First-principles data

monoclinic Fe<sub>2</sub>O<sub>3</sub> (space group C2/m) / a learned potential, harmonic, on a structure that the potential relaxed and DFT didn't / wavenumber of the lowest-lying q = 0 optical phonon computed with an ML potential (negative for an unstable mode) 108 cm⁻¹ / MLIP highest zone-center phonon frequency without the non-analytical correction 768 cm⁻¹ / lowest vibrational wavenumber among modes that double the unit cell (machine-learned force field, negative when imaginary) 59 cm⁻¹ / imaginary soft-mode frequency from an ML potential (most negative value, 0 if none) 0 cm⁻¹ / MLIP maximum phonon frequency 787 cm⁻¹ / average phonon frequency from a machine-learning interatomic potential 366 cm⁻¹ [expt.: Fe2O3 (corundum-type alpha, R-3c): highest zone-centre phonon = 614 cm⁻¹ (powder, Raman)]
NiGa12O19 (space group C2/m) / DFT-HSE06 / theoretical band-gap energy 3.0 eV
CdAsP (space group Pna21) / r2SCAN+rVV10 / density ρ 4.85 g/cm³ / E<sub>hull</sub> (compound itself excluded from the hull) 34 meV atom⁻¹ / atomization energy per atom 2.77 eV per atom
tetragonal CuGaSnTe<sub>4</sub> (space group I-4), temperature: 600, bands: hse06, carriers: electrons, doping: 19 / strained cells' stresses (r2SCAN) / longitudinal modulus C<sub>L</sub> as entered in AMSET 58 GPa